Computed values

compound  symmetry  system  theory  result  experiment
Zr₂Ni₂GaBi  I4̄2d, tetragonal  -  r²SCAN  in-plane (ab) electron effective mass 0.59 m_e; electron effective mass along [001] 0.94 m_e  -
Cs₃Tl₃PbBr₈  R3̄m, rhombohedral  -  r2SCAN+rVV10  closest Pb–Br contact distance 3.05 Å; closest Tl–Br contact distance 3.32 Å; closest Cs–Br contact distance 3.55 Å  -
terbium trialuminide  R3̄m, rhombohedral  -  r²SCAN  shear modulus 55.7 GPa; Young modulus 135 GPa; Poisson's ratio σ 0.21; crystallographic density Dx 5.13 g/cc; bulk modulus under hydrostatic loading 75.6 GPa; universal anisotropy index A^U 0.41  TbAl3 (hexagonal): density = 5.124 g/cm³ (X-ray density)
Ca2LaBi5  I4/mmm  -  r2SCAN+rVV10  Fermi-level DOS including spin-orbit effects 0.51 per eV per atom  -
Ni₂ScSnO₆  R3, rhombohedral  119Sn Mössbauer spectrum  r²SCAN  tin isomer shift referenced to SnO₂ or CaSnO₃ 0.25 mm/s; tin quadrupole splitting Δ -0.33 mm/s; EFG Vzz (Sn) 3.97 ×10²¹ V/m²; electric field gradient asymmetry η at the tin nucleus 0.00  -
Sc₂TiPt₂In₃  Amm2, orthorhombic  -  r²SCAN  worst-axis resistivity scaling figure of merit ρ0 × λ 41.5 ×10⁻¹⁶ Ω m²  -
RbGdSiS₄  Pnma, orthorhombic  -  r2SCAN+rVV10  largest magnetic moment from the spin density integrated over an atomic sphere 6.98 μB; ΔE (lowest non-altermagnetic order minus lowest altermagnetic order) -0.5 meV per magnetic atom  -
Ca2Pd5Zn4  Fmmm  -  r²SCAN  R at λ = 450 nm 54 %; R at λ = 550 nm 60 %; R at λ = 633 nm 60 %; R at λ = 650 nm 60 %  -
Cu₂TiSn  P4/mmm, tetragonal  -  r²SCAN  interband ε2 at 3 eV 19; interband ε2 at 5 eV 9.9  -
Mg₂Sn₅  Pmmn, orthorhombic  -  r²SCAN  worst-axis resistivity scaling figure of merit ρ0 × λ 24.2 ×10⁻¹⁶ Ω m²  -
NH₄Ti(C₂O₄)₂·2H₂O  P6₄22, hexagonal  -  r2SCAN+U+rVV10  cell volume per atom 10.3 A^3/atom  volume = 10.45 Å³/atom (130 K, diffraction)
MnFePtGa  Imm2, orthorhombic  -  r²SCAN  closest Fe–Ga contact distance 2.63 Å; closest Mn–Fe contact distance 2.64 Å; closest Pt–Ga contact distance 2.64 Å  -
K₂TbDyS₄  P2/m, monoclinic  -  r2SCAN+rVV10  electron density-of-states effective mass 1.3 m_e; effective conduction band density of states (300 K) 3.6e+19 per cm³; spacing of the two lowest CBs 0.00 eV; effective mass of holes 0.84 m_e; valence-band density-of-states effective mass 1.6 m_e; valence band effective density of states Nv at 300 K 5.3e+19 per cm³  -
lithium monophosphide  P2₁2₁2₁, orthorhombic  -  r²SCAN  energy above the ground-state hull 7 meV per atom; cohesive energy of the solid 3.09 eV per atom; crystallographic density Dx 1.97 g/cc  LiP (LiAs type, P21/c): density = 2.022 g/cm³ (single crystal, X-ray density, X-ray diffraction)
Na₂LiNpBr₆  R3, rhombohedral  -  r2SCAN+rVV10 shifted to the HSE06 gap  ordinary-ray index of refraction at a wavelength of 589 nm 1.76; refractive index nc at 589 nm 1.79  -
YSc₃O₆  P2₁/m, monoclinic  -  r²SCAN  linear pressure coefficient of Eg -5.5 meV/GPa; calculated derivative of the band gap with respect to ln V 0.99 eV; calculated rate of change of the minimum vertical gap with the natural logarithm of volume 0.99 eV; bulk modulus under hydrostatic loading 181 GPa  -